Computed values

Crystal; Symmetry; System; Theory; Remark; Result; expt.
cesium aluminate; Fd3̄m, no. 227; -; MACE-MPA-0 (machine-learned potential); -; average volume per atom 17.3 Å3/atom; volume = 16.60 Å³/atom (diffraction)
ordered Mg₀.₂Hg₀.₈S; I4̄m2, no. 119; -; DFT-PBEsol; -; elastic stiffness constant C44 24.14 GPa; -
3R-gallium(II) selenide; -; isolated sheet, 2-layer slab; r2SCAN+D4; -; EA 3.64 eV; GaSe (phase not stated): electron affinity = 3.35 eV
(110)-oriented L10 NiFe surface; -; 7.1 Å thick film; DFT-PBE; -; "nearest-neighbor distance averaged over all atoms 2.478 Å; film thickness measured between the outermost atomic centers 5.325 Å; shortest interatomic distance d_min 2.470 Å"; -
Ba₂CuHgS₄; P4/mmm, no. 123; substitutional bismuth impurity at the mercury site, 1 out of 4; r2SCAN+SOC; doubtful; N(E) within ~0.4 eV of E_F 0.205 states/eV per atom; -
GeC4Si3; P3m1; -; rev-vdW-DF2; -; Ge₅Si₃–C₅Si₃ mixing energy (P3m1 endmembers as reference) -121.1 meV per atom; -
(010)-oriented CoNiSi₂ surface; Pmc2₁, no. 26; 5.8 Å thick film; DFT-PBEsol; -; E_surf 3.31 J m⁻²; -
Bi₂Sb₄Te₉; -; isolated sheet; hybrid DFT (HSE06); -; E_vac − E_VBM 5.44 eV; -
ordered Mg₀.₅Zn₀.₅O; P3m1, no. 156; substitutional nitrogen impurity at the oxygen site (site 6 of 6), 1 out of 18; DFT-PBE; doubtful: the moment doesn't fit the electron count, so bands are partly filled on this k-mesh; "net magnetic moment of the simulation cell (spin only) 0.748 μB; highest spin moment of any atom 0.367 μB"; -
Li4CdP2; R-3m; -; DFT-PBE; -; "a 4.370 Å; cell parameter along the c axis 24.37 Å; D_calc 2.499 g/cm3; nearest-neighbor distance averaged over all atoms 2.494 Å; shortest interatomic distance d_min 2.417 Å"; -
IrPtSi₂; P2₁/m, no. 11; -; DFT-PBEsol; -; N(E) within ~0.4 eV of E_F 0.159 states/eV per atom; -
carbon; -; nitrogen on a lattice site in a sheet, doped with 12.5% nitrogen; HSEsol; doubtful; "theoretical largest spacing between adjacent energy levels near the Fermi level 0.552 eV; net magnetic moment of the simulation cell (spin only) 0.333 μB; highest spin moment of any atom 0.070 μB"; -
molybdenum ditelluride; -; neutral missing tellurium atom in a sheet, 36-atom simulation cell, Mo-rich chemical potentials; PET-OMat-S (machine-learned potential); -; formation energy 2.26 eV; -
LiC; Immm, no. 71; substitutional calcium impurity at the lithium site, 1 out of 16; DFT-PBEsol; -; ΔE_sub 0.71 eV; -
1T-tin(IV) selenide; -; isolated sheet, 1-layer; SevenNet-0+D3(BJ) (machine-learned potential); -; ΔH_f -0.33 eV/atom; -
(100)-oriented ordered W₀.₅Mo₀.₅N surface; Imm2, no. 44; 5.7 Å thick film; PET-MAD-S 1.6 (machine-learned potential); -; E_surf 2.03 J m⁻²; -